DFT results

| Crystal | Symmetry | System | Theory | Remark | Result | expt. |
|---|---|---|---|---|---|---|
| ordered InSe₀.₂₅S₀.₇₅ | P3m1 | - | PBE+D3(BJ) | without LO-TO splitting | top optical phonon 281 cm-1 | - |
| Ga₃PAsSb | Imm2 | - | r²SCAN+D3(BJ) | - | lowest optical phonon at the zone centre (negative if imaginary) 22.78 cm⁻¹ | - |
| Al₆Se₇ | P2₁/m | +2% (100) biaxial strain, out-of-plane dimension fixed | DFT-PBE | - | mean distance to the nearest neighbour 2.559 Å; shortest distance from Se to its first shell of neighbours 2.477 Å; longest distance from Se to its first shell of neighbours 2.780 Å | - |
| LiSbTi₂S₆ | R3 | +0.75% uniaxial strain parallel to [0001] | DFT-PBEsol | - | calculated band gap 0.5 eV | - |
| ordered Zr₀.₇₅Hf₀.₂₅O₂ | Amm2 | under biaxial strain of -0.75% in the (001) plane | DFT-PBEsol | - | lattice constant a 3.553 Å; lattice constant b 7.103 Å; lattice constant c 10.36 Å; density 7.368 g/cm³; mean distance to the nearest neighbour 2.064 Å; shortest distance from O to its first shell of neighbours 2.053 Å | - |
| V₂MoNbO₈ | Pmmm | under biaxial strain of +0.8% in the (001) plane | SevenNet-l3i5 (machine-learned potential) | - | energy relative to the unstrained cell 2.916 meV/atom; mean in-plane stress, positive in tension 3.992 GPa | - |
| Zn₂CdMgO₄ | Amm2 | [010] axis strained by +1.5%, remaining dimensions unchanged | r²SCAN+D3(BJ) | - | mean electron mass 0.23 m_e | - |
| Ga₂In₂PSb₃ | Amm2 | under biaxial strain of +2.4% in the (001) plane | WC | - | calculated band gap 0.0 eV | - |
| Al₂SiO₅ | Cmcm | - | HSE06+D4 | - | calculated band gap 7.6 eV | Al2SiO5 (Pnma): band gap = 9.1 eV (single crystal, XPS valence edge plus core-level electron energy loss onset) |
| ordered Zr₀.₅Hf₀.₅Si | Pmmm | cell parameters taken from ZrTiSi₂ | DFT-r2SCAN | - | mean Fermi velocity 5.995 10⁵ m/s | - |
| CoCrB₈ | C2/m | - | PET-OMat-S (machine-learned potential) | without LO-TO splitting | top optical phonon 922 cm-1 | - |
| Cd₂Be₂Se₃Te | P3m1 | - | DFT-PBEsol | - | energy of formation -0.5 eV/atom | - |
| MoReO₆ | - | isolated sheet | DFT-PBEsol | doubtful: it includes the strain energy of another functional's geometry | energy of formation -1.8 eV/atom | - |
| Sn3SiO8 | R-3 | +3% uniaxial strain along [11-20] | DFT-PBE | doubtful | hole mass (harmonic mean over directions) 2.104 m_e | - |
| Pd₇Pt₇Li₂ | C2 | - | DFT-PBEsol | - | lattice constant a 9.458 Å; lattice constant b 5.445 Å; lattice constant c 9.441 Å; density 15.37 g/cm³; mean distance to the nearest neighbour 2.703 Å; β of the conventional cell 109.3 ° | - |
| B4 MgO | - | at p = 3 GPa | rigid-ion Morse (force field) | - | volume 11 Å³/atom | MgO (Fm-3m) at ambient pressure: volume = 9.34 Å³/atom (diffraction) |
| Au5Ag2 | R-3m | +0.75% biaxial strain in the (0001) plane | r²SCAN+rVV10 | - | calculated band gap 0.0 eV | - |
| GaSb | P6/mmm | - | DFT-r2SCAN | - | density of states within about 0.2 eV of the Fermi level 0.438 states/eV per atom; mean Fermi velocity 11.93 10⁵ m/s | - |
| Ag2TaNbO6 | R3 | - | DFT (LDA) | - | mean electron mass 0.80 m_e | - |
| spinel AlV₂O₄ | Fd3̄m | [110]–[001] shear strain: +4.5% | DFT-PBE | - | calculated band gap 0.0 eV | - |
| GaAlAsBi | I2₁2₁2₁ | under biaxial strain of -2% in the (001) plane | PBE0 | - | calculated band gap 1.3 eV | - |
| ordered AlP₀.₇₅As₀.₂₅ | Amm2 | under biaxial strain of -3.6% in the (001) plane | DFT (LDA) | without LO-TO splitting | top optical phonon 455 cm-1 | - |
| ordered In₀.₅Ga₀.₅As | Pmm2 | - | DFT-PBEsol | - | volume 25 Å³/atom | - |
| VZrSiGe | Pmm2 | - | DFT-PBEsol | - | lattice constant a 3.495 Å; lattice constant b 3.928 Å; lattice constant c 4.647 Å; density 6.322 g/cm³; mean distance to the nearest neighbour 2.646 Å; shortest distance from Ge to its first shell of neighbours 2.642 Å | - |